1. (100) Sr2Sn surface in Pnma, slab: large: the study of adsorption in HSE06 (starting from r²SCAN's structures) adsorption energy E_ads of CO calculated with the HSE06 hybrid functional -0.42 eV
2. Al15Sn8NbO32 in P1: r2SCAN meta-GGA magnetization M 0.04 μB per atom
3. RuIr7 in Fm-3m: r2SCAN meta-GGA shear modulus G 243 GPa, Young's modulus 599 GPa
4. Bi3S4 in R-3m: r²SCAN+rVV10 sliding barrier ΔE_slide 2.19 meV/Å^2, sliding energy barrier (higher value if there are two interlayer gaps) 2.19 meV/Å^2
5. CdZn2O3 in Cc, neutral O vacancy: r2SCAN meta-GGA total magnetic moment change ΔM upon vacancy formation 0.00 Bohr magnetons
6. Zn3BeS4 in R3m: r2SCAN meta-GGA volumetric mass density 3.78 g/cc, formation energy with respect to competing phases 37 meV per atom, cohesive energy of the solid 3.51 eV/atom
7. (40-1) Sc2Hf3N4 surface in C2/m: r2SCAN meta-GGA E_vac − E_F 2.60 eV
8. Rb2HfF6 in P-3m1: G0W0 with the Bethe-Salpeter equation (from r²SCAN) calculated G0W0+BSE optical gap 9.38 eV, lowest direct excitonic transition energy from G₀W₀ and the Bethe–Salpeter equation 9.41 eV, calculated exciton binding energy included in the optical gap 2.53 eV
9. Ca6Pd5 in I4/mmm: r2SCAN meta-GGA volumetric mass density 4.99 g/cc, formation energy with respect to competing phases 34 meV per atom, cohesive energy of the solid 3.62 eV/atom, total density of states (TDOS) at E_F 0.35 per eV per atom
10. CsAsSe2 in P21/c: DD-RSH-CAM with spin-orbit coupling calculated DD-RSH-CAM minimum direct gap minus fundamental gap 0.00 eV
11. (11-20) Pd2CdIn2 surface in P-3m1: r2SCAN meta-GGA (remark: on (11−20), with the saddle 0.02 eV below the gas) r2SCAN H2S(g) dissociative chemisorption barrier 0.00 eV
12. Sm3Ir in Pnma, (010) surface: RPBE RPBE-calculated hydrogen adsorption energy ΔE_H* -0.85 eV, RPBE E_ad(CO) -1.611 eV, H adsorption energy minus CO adsorption energy (RPBE) 0.76 eV
13. Sc6In2N in Fm-3m: DFT (PBEsol) volumetric mass density 4.83 g/cc, formation energy with respect to competing phases 20 meV per atom, total density of states (TDOS) at E_F 0.84 per eV per atom
14. MgZn3Te4 in I-42m, start: r²SCAN: G₀W₀@r²SCAN min. E_g^dir (G0W0, r2SCAN start) 2.84 eV, E_g,dir − E_g (G0W0 on r2SCAN) 0.00 eV; vs measured: MgZn3Te4 (alloy, F-43m): band gap = 2.4 eV (UV-vis-NIR transmittance)
15. Gd2Si2O7 in P-1, (001) surface: band alignment (HSE06, as a correction to r²SCAN) HSE06 CBO vs. InP 2.85 eV, hole barrier height Φ_h from InP (HSE06) 2.21 eV, HSE06 limiting barrier height from InP at the most stable surface 2.21 eV
16. tetragonal PbO: vdW-DF-cx volumetric mass density 9.34 g/cc, formation energy with respect to competing phases -188 meV per atom; vs measured: density = 9.14 g/cm³ (litharge, tetragonal, specific gravity)
17. BaTeS3 in Pnma, neutral S vacancy: r2SCAN meta-GGA total magnetic moment change ΔM upon vacancy formation 0.00 Bohr magnetons
18. MoSi2-type Ti2Zn in I4/mmm: r²SCAN+rVV10 B_0 125 GPa
19. (31-1) Hf4N3 surface in C2/m: r2SCAN meta-GGA surface energy σ 1.71 J/m²
20. (30-31) BaMg6Zn4 surface in P-6m2: r2SCAN meta-GGA surface energy σ 0.84 J/m²
21. (211) V surface in Pm-3n: r²SCAN+rVV10 E_vac − E_F 4.19 eV; vs measured: V (Im-3m): work function = 4.3 eV
22. Mn3Al in I4/mmm, (112) surface: r2SCAN meta-GGA (remark: on (112), next to Al and Mn) DFT-r2SCAN energy of side-by-side N2 dissociation products -1.58 eV
23. SrYCl5 in C2/c: r2SCAN meta-GGA clamped-ion permittivity ε_∞ computed with the r2SCAN functional 3.40
24. m-Co4Al13 in C2/m: r2SCAN meta-GGA current spin polarization P (majority minus minority) 0.00 %, smallest principal value of the plasma frequency tensor 1.91 eV, plasma frequency maximized over polarization directions 2.62 eV, resistivity–mean free path product 31.0 10⁻¹⁶ Ω m², best-axis ρλ product 25.6 10⁻¹⁶ Ω m², product of bulk resistivity and mean free path along the least favourable axis 39.3 10⁻¹⁶ Ω m²
25. (210) TiTa8 surface in I4/mmm: DFT (PBEsol) E_vac − E_F 4.10 eV
26. MgNiGe2O6 in C2/c: r²SCAN+U B_0 139 GPa
27. (010) Nd3SbSe2 surface in Immm: RPBE RPBE-calculated nitrogen adsorption energy ΔE_N* 0.84 eV
28. AuGeI5 in C2/c: r²SCAN+rVV10 ΔE_f -0.18 eV/atom
29. KRh2B2 in I4/mmm: r2SCAN meta-GGA ΔE_f -0.32 eV/atom
30. Hf3Zn3N in Fd-3m: r²SCAN+rVV10 shear modulus G 98 GPa, Young's modulus 243 GPa
31. (01-18) YB surface in R-3m: r²SCAN+rVV10 E_vac − E_F 2.93 eV
32. (10-11) Li3Ga2 surface in R-3m: r2SCAN meta-GGA surface energy σ 0.76 J/m²